crystal  space group  system  theory  mean atomic volume [Å3/atom]  measured
GaN  P4_2/mnm, #136  -  MACE-MPA-0 (machine-learned potential)  12.1  GaN (P63mc): volume = 11.52 Å³/atom (diffraction)
Cd2GeSiAs4  I-42m  -  DFT-HSE06  24.7  -
VTaC  P31m, #157  -  r²SCAN+SOC  12.3  -
HfSn3S3Se5  P3m1  -  MACE-MPA-0+D3(BJ) (machine-learned potential)  24.3  -
PtIr  P4/mmm, #123  -  r²SCAN+rVV10  14.6  -
IrKCs2H6  Fm-3m, #225  -  vdW-DF2  18.2  -
CuP  Cmcm  -  DFT-r2SCAN  14.9  -
Ca4GeP  P4/mmm, #123  -  DFT-r2SCAN  28.4  -
Pt4Sn  I4/m  -  DFT-HSE06  16.0  -
B2 AlRu  -  -  PET-MAD-S 1.6 (machine-learned potential)  13.2  volume = 13.39 Å³/atom (diffraction)
Ir3Mg  Imm2, #44  -  HSE12  14.1  -
Al2B3N4Sb  Imm2, #44  -  PET-OMAD-S (machine-learned potential)  10.5  -
GaIn4P3Sb2  Imm2, #44  -  DFT-r2SCAN  28.1  -
Heusler MgNi2In  Fm-3m  -  DFT (LDA)  13.7  -
rock-salt MgSe  Fm-3m  -  PBEsol+D3  19.8  -
CdKCsO2  C2/m, #12  -  DFT-PBEsol  21.5  -
CdZnPt2Sr  I-4m2, #119  -  PET-OMAD-S (machine-learned potential)  20.7  -
SrCa3P2  R-3m  -  HSE06+D3(BJ)  34.4  -
GaB2NP2  P3m1  -  DFT-r2SCAN  11.8  -
Al2NaS3I  Cm, #8  -  DFT-r2SCAN  26.6  -
WSi  P4/nmm, #129  -  DFT-PBEsol  13.9  -
In3AlSbAs3  Pmm2  -  PET-OMAD-S (machine-learned potential)  28.3  -
Mg6SO3Se2  P1  +1% biaxial strain in the (100) plane  DFT-PBEsol  17.4  -
Al3Ga3Sb4As2  P3m1, #156  -  PET-OMat-S (machine-learned potential)  27.8  -
Ga4PAsSb2  Amm2, #38  -  DFT-HSE06  25.1  -
GeSbSe3  R-3, #148  -  rVV10  27.7  -
K3P  P6_3/mmc, #194  -  DFT-HSE06  35.3  -
Ta3B4  Immm, #71  -  SOGGA  10.2  volume = 10.30 Å³/atom (diffraction)
YCa2S3  P-3m1, #164  +1.5% uniaxial strain along [0001]  mBEEF  22.9  -
ordered W0.5Mo0.5Ru  I4/mmm, #139  -  PET-OMAD-S (machine-learned potential)  14.4  -
Sc3NiGa3Ge2  P-62m  -  DFT-PBEsol  16.4  -
Ga2RuV5  P-4m2, #115  -  HSEsol  12.8  -